Calculated properties

When ordered Rb0.5K0.5MgF3 (#123) (-1.6% biaxial strain in the (001) plane) is calculated with PBE, the volume is 13.7 Å^3/atom.
When LuRu2Si2 (I4/mmm) is measured, the volume is 16.06 Å³/atom (diffraction). We ran SevenNet-0 (machine-learned potential) on LuRu2Si2 (I4/mmm) and found that its volume is 16.4 Å^3/atom.
We ran PET-OMat-S (machine-learned potential) on TiNi15Al4 (#123) and found that its volume is 11.3 Å^3/atom.
We ran PBEsol on ScAgO3 (#221) and found that its volume is 12.2 Å^3/atom.
Experiment gives Mg (P63/mmc) at ambient pressure a volume of 23.24 Å³/atom (diffraction). When hcp Mg (#194) (at 1 GPa) is calculated with r²SCAN, the volume is 21.9 Å^3/atom.
We ran rigid-ion Morse (force field) on ordered Ba0.5Sr0.5ZrO3 (#123) (at 6 GPa) and found that its volume is 14.1 Å^3/atom.
In the lab, unstrained MoN (P63mc) shows a volume of 10.01 Å³/atom (diffraction). When delta-MoN (#186) (-2% biaxial strain in the (0001) plane) is calculated with MACE-MPA-0 (machine-learned potential) (remark: doubtful), the volume is 9.7 Å^3/atom.
When MgNi2P (#62) (-0.5% uniaxial strain along [001]) is calculated with PET-MAD-S 1.6 (machine-learned potential), the volume is 12.5 Å^3/atom.
We ran PBEsol on La5Si5I3 (#12) and found that its volume is 28.2 Å^3/atom.
When SnCuO2 (#129) is calculated with LDA, the volume is 15.3 Å^3/atom.
We ran rev-vdW-DF2 on GeBiSb3Te7 (#156) and found that its volume is 32.0 Å^3/atom.
When Li2CS3 (#12) is calculated with SevenNet-0 (machine-learned potential), the volume is 18.6 Å^3/atom.
We ran MEAM (force field) on Mn3Fe3Ni4 (#123) and found that its volume is 11.7 Å^3/atom.
When Fe5CoSe6 (#164) is calculated with PET-OMat-S (machine-learned potential), the volume is 16.4 Å^3/atom.
When ScPb2SbO6 (#123) (-2% uniaxial strain along [110]) is calculated with PBEsol, the volume is 13.2 Å^3/atom.
When ZrTe2 (#205) is calculated with MACE-MPA-0 (machine-learned potential), the volume is 30.6 Å^3/atom.
When Mg8GdIn4 (#12) is calculated with PBE+U, the volume is 23.9 Å^3/atom.
When SnSiGe2 (Pm) is calculated with SevenNet-l3i5 (machine-learned potential), the volume is 25.2 Å^3/atom.
We ran AM05 on BaAg2Se2 (#164) and found that its volume is 25.5 Å^3/atom.
We ran PBE on FeCo7 (#25) and found that its volume is 10.9 Å^3/atom.
We ran PBEsol on SnZn2SeTe2 (#8) and found that its volume is 29.2 Å^3/atom.
We ran LDA on ordered In0.5Ga0.5P0.75Sb0.25 (#38) (-1.6% uniaxial strain along [100]) and found that its volume is 24.3 Å^3/atom.
We ran PBE on HfPtSi2 (#51) and found that its volume is 16.4 Å^3/atom.
Measurements on BiRh (P63/mmc) find a volume of 20.55 Å³/atom (diffraction). We ran PET-OMat-S (machine-learned potential) on NiAs-type BiRh and found that its volume is 21.6 Å^3/atom.